{"formula": "Fe6NiO8", "sg": "No. 2", "xc": "PBE+U", "a-axis lattice constant [Å]": 6.028, "b lattice parameter [Å]": 6.046, "cell length c [Å]": 6.047}
{"formula": "rock-salt HgTe", "sg": "Fm-3m", "case": "started as P3121", "xc": "GGA-PBEsol", "remark": "doubtful: the cell's symmetry or starting geometry may have kept it from a lower structure", "a-axis lattice constant [Å]": 6.011, "mass per unit volume [g/cm3]": 10.04, "avg. NN distance rNN [Å]": 3.005, "shortest Hg–X distance (X any atom) [Å]": 3.005, "measured": "HgTe (F-43m): density = 8.17 g/cm³"}
{"formula": "SrHgPBr", "sg": "Pmm2", "case": "-1% uniaxial strain along [001]", "xc": "GGA-PBE", "a-axis lattice constant [Å]": 4.548, "b lattice parameter [Å]": 6.101, "cell length c [Å]": 4.560, "mass per unit volume [g/cm3]": 5.238, "avg. NN distance rNN [Å]": 2.799, "shortest Sr–neighbor distance in the first coordination shell [Å]": 3.083}
{"formula": "sillimanite (Al2O5Si)", "sg": "No. 62", "case": "-1.5% biaxial strain parallel to (100)", "xc": "GGA-PBEsol", "a-axis lattice constant [Å]": 7.814, "b lattice parameter [Å]": 5.703, "cell length c [Å]": 7.405, "mass per unit volume [g/cm3]": 3.262, "avg. NN distance rNN [Å]": 1.678, "shortest O–neighbor distance in the first coordination shell [Å]": 1.586, "measured": "Al2O5Si (Pnma): a = 7.675, b = 5.775, c = 7.486 Å (diffraction, on the paper's own axes); unstrained Al2O5Si (sillimanite, Pnma): density = 3.22 g/cm³ (approximate)"}
{"formula": "ScPb2NbO6", "sg": "Pmm2", "case": "+0.5% uniaxial strain along [010]", "xc": "r²SCAN", "a-axis lattice constant [Å]": 4.016, "b lattice parameter [Å]": 8.128, "cell length c [Å]": 4.271, "mass per unit volume [g/cm3]": 7.721, "avg. NN distance rNN [Å]": 2.042, "shortest O–neighbor distance in the first coordination shell [Å]": 1.815}
{"formula": "VW3Ge4Si4", "sg": "Imm2", "case": "at 5 GPa", "xc": "GGA-PBE", "a-axis lattice constant [Å]": 4.583, "b lattice parameter [Å]": 9.168, "cell length c [Å]": 8.015, "mass per unit volume [g/cm3]": 9.915, "avg. NN distance rNN [Å]": 2.611, "shortest W–neighbor distance in the first coordination shell [Å]": 2.619}
{"formula": "Co2Si3TaZr2", "sg": "No. 36", "xc": "GGA-PBEsol", "a-axis lattice constant [Å]": 3.733, "b lattice parameter [Å]": 9.870, "cell length c [Å]": 12.64, "mass per unit volume [g/cm3]": 8.067, "avg. NN distance rNN [Å]": 2.408, "shortest Zr–neighbor distance in the first coordination shell [Å]": 2.628}
{"formula": "Ni3Pd3Rb4S8", "sg": "No. 5", "case": "+1% biaxial strain parallel to (001)", "xc": "r²SCAN", "a-axis lattice constant [Å]": 5.936, "b lattice parameter [Å]": 27.54, "cell length c [Å]": 6.015, "mass per unit volume [g/cm3]": 4.199, "avg. NN distance rNN [Å]": 2.520, "shortest Pd–neighbor distance in the first coordination shell [Å]": 2.343}